LaRhGe₃ in I4mm, (001) plane strained biaxially by +2% by r²SCAN => unit cell dimension a 4.526 Å, lattice parameter c 9.901 Å, ρ 7.529 g/cm³, mean distance to the closest neighbouring atom 2.608 Å, shortest Ge–neighbor distance in the first coordination shell 2.409 Å, maximum first-shell bond length around germanium 2.745 Å; vs measured: unstrained LaRhGe3 (I4mm): a = 4.42, c = 10.046 Å (300 K, neutron powder diffraction)
Ba₂RuTaO₆ in Fm3̄m by GGA-PBE => cell volume per atom 13.6 Å³/atom
ordered Sn₀.₅Ge₀.₂₅Si₀.₂₅ in P4̄m2, (001) plane strained biaxially by -0.5% by GFN1-xTB (tight binding) => E_strain 0.314 meV atom⁻¹, mean biaxial stress (tension positive) -0.348 GPa
tin(II) sulfide (SnS) in Fm3̄m, keeping the PbS lattice by AM05 => compression modulus 41 GPa; vs measured: SnS (Pnma): bulk modulus = 36.6 GPa (synchrotron powder XRD under pressure)
tetragonal hafnia by GGA-PBEsol (remark: doubtful) => total (electronic + ionic) dielectric constant 61.4; vs measured: HfO2 (phase not stated): static permittivity = 25 (gate dielectric)
In₃GaAlP₅ in Imm2, under +5.4% shear between [100] and [010] by GGA-PBEsol => effective mass of electrons 0.10 mₑ
ZrFeP in P6̄2m by GGA-PBE => density of electronic states g(E) within roughly 0.2 eV on either side of the Fermi level 0.512 states/eV per atom, spin polarization around the Fermi energy -33.70 %, maximum atom-resolved spin moment 1.239 Bohr magnetons
ordered MoS₀.₅Se₁.₅ in P3m1, (0001) plane strained biaxially by +2% by GFN1-xTB (tight binding) (remark: doubtful: it relaxed to a cell whose proportions differ from the given one's by over 8%) => cell volume per atom 20.3 Å³/atom
cuprite copper(I) oxide, +3% uniaxial deformation along [110] by HSE => calculated minimum vertical band gap 2.019 eV; vs measured: unstrained Cu2O (cuprite, Pn-3m): band gap = 2.17 eV
BiSb3Se2Te4, sheet, +0.5% biaxial strain in its plane by GGA-PBE => mean distance to the closest neighbouring atom 3.005 Å, thickness d from the bottommost to the topmost atom 7.134 Å, shortest Se–neighbor distance in the first coordination shell 3.025 Å, maximum first-shell bond length around selenium 3.121 Å
zinc-blende SiGe in F-43m by GW (G0W0@PBE) => calculated VBM–CBM gap 1.02 eV; vs measured: Si0.5Ge0.5 (alloy, amorphous): optical gap = 1.43 eV (film, hydrogenated a-Si,Ge:H, about 50 at.% Ge, magnetron sputtered, Tauc plot)
θ-TaN in P-6m2, +1.6% uniaxial strain along [1-100] by GGA-PBEsol (remark: without LO-TO splitting) => highest optical phonon frequency at Γ 547 cm⁻¹